{"compound": "Ti2Co2Pd", "space_group": "P4/mbm", "system": "(101) surface, 7.9 Å film", "method": "DFT (PBEsol)", "calculated band gap [eV]": 0.0}
{"compound": "TaAl₆", "system": "thin (101)-oriented layer, t_film ≈ 8 Å, surface ∥ parent {771}_cubic", "method": "r2SCAN meta-GGA", "calculated band gap [eV]": 0.0}
{"compound": "LaRuNiAs₂", "space_group": "P4/nmm", "method": "r²SCAN-L", "density of states within about 0.2 eV of the Fermi level [states/eV per atom]": 0.596}
{"compound": "lead(IV) sulfide", "space_group": "Pnnm", "method": "HSE06 hybrid DFT", "volume [Å³ per atom]": 28}
{"compound": "WSSe", "space_group": "Pmma", "system": "sheet, 1 layer", "method": "rev-vdW-DF2", "hole mass (harmonic mean over directions) [m_e]": 0.419}
{"compound": "VMn₂Ga", "space_group": "Fm3̄m", "method": "r2SCAN meta-GGA", "remark": "doubtful", "density of states within about 0.2 eV of the Fermi level [states/eV per atom]": 0.483, "mean Fermi velocity [10⁵ m/s]": 4.051, "spin polarisation near the Fermi level [%]": -3.95, "largest spin moment on one atom [μB]": 3.439, "measured": "ordered moment = 1.28 μB (for Mn, with roughly 8% anti-site disorder, at 6 K, by neutron diffraction)"}
{"compound": "Ba₅P₄", "space_group": "Cmce", "system": "(001) slab, 4.2 Å thick film", "method": "DFT (PBEsol)", "ionization energy [eV]": 1.8}
{"compound": "CdO", "space_group": "Pmmn", "system": "neutral O vacancy (site 2 of 2), 24-atom cell", "method": "HSE06 hybrid DFT", "calculated widest gap near the Fermi level [eV]": 0.668, "calculated gap between filled and empty levels [eV]": 0.668, "measured": "undoped CdO (Fm-3m): optical gap = 2.5 eV (direct)"}
{"compound": "magnesium aluminate", "space_group": "I4₁/amd", "system": "phosphorus at the aluminum position (PAl), site fraction 1/8", "method": "r2SCAN meta-GGA", "calculated widest gap near the Fermi level [eV]": 3.002, "calculated gap between filled and empty levels [eV]": 3.002}
{"compound": "FrAgSnCl4F2", "space_group": "C2", "method": "HSE06 hybrid DFT", "density [g/cm³]": 3.734, "mean distance to the nearest neighbour [Å]": 2.369, "lattice constant a [Å]": 6.295, "lattice constant c [Å]": 7.298, "β of the conventional cell [°]": 100.5, "mean distance from F to its nearest neighbour [Å]": 1.970}
{"compound": "Na4H4ClF7", "space_group": "Cm", "method": "HSE06 hybrid DFT", "mean distance from F to its nearest neighbour [Å]": 1.122, "mean distance from Cl to its nearest neighbour [Å]": 1.661}
{"compound": "Mg₅VO₆", "space_group": "C2/m", "system": "(010) slab, 13.4 Å thick film", "method": "r²SCAN+D3(BJ)-ATM", "remark": "doubtful: the run may have ended in a false, metastable or unconverged electronic or spin state", "magnetic moment [μB per atom]": 0.2}
{"compound": "Rh₃NiB₂", "space_group": "C2/m", "system": "(100) slab, 16.4 Å thick film", "method": "PET-OMat-S (machine-learned potential)", "surface energy [J/m²]": 1.9}
{"compound": "M'-yttrium tantalate", "space_group": "P2/c", "system": "cadmium at the yttrium position (CdY), site fraction 1/4", "method": "SevenNet-l3i5 (machine-learned potential)", "substitution energy [eV]": 8.0}
{"compound": "BiSbO3", "space_group": "P21", "method": "evGW@r²SCAN", "calculated band gap [eV]": 3.2}
{"compound": "Zr₄Ni₇Ge₆", "space_group": "Im3̄m", "system": "neutral zirconium monovacancy (VZr), 34-site supercell", "method": "DFT-LDA", "density of states within about 0.4 eV of the Fermi level [states/eV per atom]": 0.706}